DFT results

Formula & Symmetry & Case & Functional & Remark & top zone-centre optical mode [cm^-1] & lab value \\
\hline
CdI2-type HfS2 & - & -0.5% (0001) biaxial strain & PBE+D3(BJ) & without LO-TO splitting & 336 & unstrained HfS2 (P-3m1): highest zone-centre phonon = 338 cm⁻¹ (Raman at room temperature) \\
ZrSnTe4 & - & sheet & MACE-MPA-0 (machine-learned potential) & without LO-TO splitting & 169 & - \\
MnLi2Sn & #225 & - & LDA & without LO-TO splitting & 410 & - \\
Cd2SSe & #156 & - & PBE & without LO-TO splitting & 248 & - \\
AuHO2 & - & free-standing 2D crystal & r2SCAN+D3(BJ) & without LO-TO splitting & 1932 & - \\
RuNiSi2 & #123 & 1.5 GPa & PBEsol & without LO-TO splitting & 455 & - \\
GaInAlN3 & #12 & - & PET-OMat-S+D3(BJ) (machine-learned potential) & without LO-TO splitting & 662 & - \\
PdPtGeSi & #99 & - & SevenNet-l3i5 (machine-learned potential) & doubtful: it relaxed to a cell whose proportions differ from the given one's by over 8%; without LO-TO splitting & 304 & - \\
rutile TiO2 & - & - & MACE-MPA-0 (machine-learned potential) & without LO-TO splitting & 761 & highest zone-centre phonon = 826 cm⁻¹ (rutile, Raman) \\
D019 Ti3Al & - & - & r2SCAN & without LO-TO splitting & 319 & - \\
antiperovskite Ca3SnO & Pm-3m & - & PBE & without LO-TO splitting & 281 & - \\
CsLiWO4 & #216 & - & PBE+U & without LO-TO splitting & 955 & - \\
tetragonal ZrO2 & - & +1.2% strain applied along the [001] axis & rigid-ion Morse (force field) & doubtful: this method may have relaxed the cell to another structure than the given one; without LO-TO splitting & 717 & unstrained ZrO2 (tetragonal, P42/nmc): highest zone-centre phonon = 648 cm⁻¹ (powder, Raman spectroscopy) \\
NaLaTi2O6 & #225 & - & PBE & without LO-TO splitting & 838 & - \\
TiSiO4 & #3 & - & rigid-ion Morse (force field) & without LO-TO splitting & 1043 & - \\
CuAu-I ordered InGaAs2 & - & - & r2SCAN & without LO-TO splitting & 254 & - \\
GaBP2 & P3m1 & +2% biaxial strain in the (0001) plane, other dimensions held & SevenNet-0 (machine-learned potential) & without LO-TO splitting & 591 & - \\
HfSnO4 & Cmmm & +2.4% uniaxial strain along [100] & PET-OMAD-S (machine-learned potential) & without LO-TO splitting & 730 & - \\
WMoS4 & #187 & - & rev-vdW-DF2 & without LO-TO splitting & 459 & - \\
Pb2MnFeO6 & #123 & - & PET-OMat-S (machine-learned potential) & without LO-TO splitting & 515 & - \\
PdPt3Ge2Si2 & #6 & - & MACE-MPA-0 (machine-learned potential) & without LO-TO splitting & 349 & - \\
Hg2Zn2S3Se & Pm & - & PET-OMAD-S+D3(BJ) (machine-learned potential) & without LO-TO splitting & 331 & - \\
alpha-quartz GeO2 & #154 & +1.5% strain along the [1-100] axis, no transverse cell relaxation & PBEsol & without LO-TO splitting & 904 & unstrained GeO2 (P3121): highest zone-centre phonon = 960 cm⁻¹ (Raman) \\
HfMoCN & #160 & - & PET-MAD-S 1.6 (machine-learned potential) & without LO-TO splitting & 648 & - \\